Computed values

Crystal, Space group, Case, Theory, Remark, Result, experiment
Ag2ZnGeTe4, "I-42m, #121", -, PBEsol, -, energy of formation -0.08 eV per atom, -
Zn2SnAs3, Cm, Imm2 order, PBEsol, -, volume 23.8 Å³ per atom, -
YAg2Ga2, "I4/mmm, #139", -, PET-OMAD-S (machine-learned potential), without LO-TO splitting, top optical phonon 262 cm⁻¹, -
MgCu2GeTe4, "Amm2, #38", -, r2SCAN, -, lattice constant a 4.401 Å; lattice constant b 8.651 Å; lattice constant c 12.05 Å; density 5.319 g/cm³; mean distance to the nearest neighbour 2.591 Å, -
CsS3Cl, R3m, -, HSE06, -, calculated band gap 2.95 eV, -
Cr3Se4, "R-3, #148", -, r2SCAN, "doubtful: the average over energy may be far from the value at the Fermi level itself, and can even change the other way", density of states within about 0.4 eV of the Fermi level 0.697 states/eV per atom, -
O'3-NaNiO2, "C2/m, #12", "(001)-plane biaxial strain: +1.5%, cell clamped out of plane", PBEsol, -, net moment 0.25 μB per atom, -
SrLa2Se2F4, "I4/mmm, #139", -, SevenNet-0+D3(BJ) (machine-learned potential), -, lowest optical phonon at the zone centre (negative if imaginary) 48.77 cm⁻¹, -
Co4RuNi, P-6m2, -, MACE-MPA-0 (machine-learned potential), -, volume 11.5 Å³ per atom, -
Ta2WGe2, "P4/mbm, #127", (001)-plane biaxial strain: +1.5%, r2SCAN, -, "density of states within about 0.2 eV of the Fermi level 0.517 states/eV per atom; energy relative to the unstrained cell 7.630 meV/atom; mean in-plane stress, positive in tension 4.904 GPa", -
SrHfS3, "R-3, #148", -, HSE06, -, energy of formation -1.95 eV per atom, -
ZrNbCu2Sn4, "Cmm2, #35", "ordered, space group Cmm2", HSE06, -, density of states within about 0.4 eV of the Fermi level 0.246 states/eV per atom, -
SrSnO3, "Imma, #74", (100)-plane biaxial strain: -1%, PBEsol, -, volume 13.1 Å³ per atom, unstrained SrSnO3 (Pnma): volume = 13.13 Å³/atom (diffraction)
NbRu3, "I4/mmm, #139", "ε_[001] = -2.4%, uniaxial", optB88-vdW, -, "density of states within about 0.2 eV of the Fermi level 1.127 states/eV per atom; mean Fermi velocity 4.245 10⁵ m/s; energy relative to the unstrained cell 7.099 meV/atom; uniaxial stress, positive in tension -5.741 GPa", -
In2Ga2N3As, "P3m1, #156", -, r2SCAN, -, volume 16.1 Å³ per atom, -
Zn2HgS2Te, Cm, on the lattice of Cd2HgS2Te, WC, -, calculated band gap 0.27 eV, -
SrCaAg2AsP, "P-3m1, #164", -, SevenNet-0 (machine-learned potential), -, volume 23.2 Å³ per atom, -
AgIn6Bi, P4/mmm, -, MS0, doubtful: it includes the strain energy of another functional's geometry, energy of formation 0.05 eV per atom, -
Sn4HfZr3S12, "Pm, #6", -, r2SCAN, -, energy of formation -1.30 eV per atom, -
EuPt4Ag, "F-43m, #216", -, PET-OMat-S (machine-learned potential), not the ground state, shear modulus (Hill average) 50.75 GPa; Young's modulus (Hill average) 136.2 GPa; elastic constant C11 196.0 GPa; elastic constant C12 116.5 GPa; elastic constant C44 59.75 GPa; Poisson's ratio (Hill average) 0.341, -
BaSnHf2O6, "Fm-3m, #225", -, PBEsol, -, volume 14.1 Å³ per atom, -
C4H8N10O8, "P-1, #2", -, r²SCAN+D3(BJ), doubtful, hole mass (harmonic mean over directions) 6.772 m_e, -
NaBiTi2O6, "C2/m, #12", -, r2SCAN, -, transverse speed of sound in a polycrystal 2.922 km/s; elastic Debye temperature 390.2 K, -
Ba2In2O5, "Ima2, #46", "ε_[010] = +1%, uniaxial", PBEsol, -, volume 16.9 Å³ per atom, unstrained Ba2In2O5 (Ima2): volume = 16.97 Å³/atom (diffraction)